Simulation summary

We ran HISS on orthorhombic Nb6HfC2N5 [Imm2] and found that its cell volume per atom is 11 Å^3/atom.
We ran PBEsol+U on NaScO2 [R-3m] and found that its cell volume per atom is 14 Å^3/atom. In the lab, it shows a volume of 11.77 Å³/atom (diffraction).
When cubic Co3W [Pm-3n] (NM calculation) is calculated with GGA-PBEsol, the cell volume per atom is 11 Å^3/atom. As measured, Co3W (P63/mmc) has a volume of 11.69 Å³/atom (diffraction).
We ran optPBE-vdW on monoclinic C6H9InF3NO [P21/c] and found that its cell volume per atom is 10 Å^3/atom.
We ran SevenNet-l3i5 (machine-learned potential) on tetragonal PbNa2F2I4 [I4/mmm] and found that its cell volume per atom is 32 Å^3/atom.
We ran GGA-PBEsol on CuCdSn4O6 [Pm] (remark: doubtful) and found that its cell volume per atom is 17 Å^3/atom.
We ran rVV10 on monoclinic C2Br3N [P21/c] (pressure: 1.5 GPa) and found that its cell volume per atom is 23 Å^3/atom.
When tetragonal Ir5Ta4P5 [I-4] (pressure: 4 GPa) is calculated with GGA-PBEsol, the cell volume per atom is 17 Å^3/atom.
When LaFBr2 [R3m] is calculated with rev-vdW-DF2, the cell volume per atom is 27 Å^3/atom.
We ran r²SCAN on tetragonal Ta3V5 [P4/mmm] and found that its cell volume per atom is 15 Å^3/atom.
When trigonal Zn2MgF6 [P-31m] is calculated with CHGNet 0.3.0 (machine-learned potential), the cell volume per atom is 12 Å^3/atom.
We ran PET-OMat-S (machine-learned potential) on Co3Cu2AgSb6 [R-3] and found that its cell volume per atom is 19 Å^3/atom.
We ran GGA-PBEsol on orthorhombic Pb3SeTe2 [Immm] and found that its cell volume per atom is 32 Å^3/atom.
We ran r²SCAN on hexagonal Y2GeC [P63/mmc] and found that its cell volume per atom is 21 Å^3/atom.
When Pt10AlGaAs2 [I4/mmm] is calculated with SevenNet-l3i5 (machine-learned potential), the cell volume per atom is 16 Å^3/atom.
When trigonal Sn2PtCo2Pd [P3m1] is calculated with DFT-LDA (remark: doubtful), the cell volume per atom is 15 Å^3/atom.
When Zn5Ir6Al [Immm] (-2% uniaxial strain along [100]) is calculated with HSE, the cell volume per atom is 13 Å^3/atom.
When Sc2TaNbN4O2 [Pm] is calculated with r²SCAN, the cell volume per atom is 12 Å^3/atom.
We ran r²SCAN on cubic perovskite FeSrO3 [Pm-3m] (ε_biax = +1% in the (111) plane) and found that its cell volume per atom is 11 Å^3/atom.
We ran PET-OMat-S (machine-learned potential) on rhombohedral Ir3Al3Ti2 [R-3m] and found that its cell volume per atom is 15 Å^3/atom.
When rhombohedral Te2Se [R3m] (ε_biax = +2.4% in the (0001) plane) is calculated with r²SCAN+D3(BJ), the cell volume per atom is 32 Å^3/atom.
We ran PET-OMAD-S (machine-learned potential) on AgCu2AsSe4 [P-42m] and found that its cell volume per atom is 20 Å^3/atom.
We ran rev-vdW-DF2 on rhombohedral ScGe3BiTe6 [R3m] (pressure: 4 GPa) and found that its cell volume per atom is 27 Å^3/atom.
We ran r²SCAN on monoclinic PbAgLiK2O4 [Cm] and found that its cell volume per atom is 16 Å^3/atom.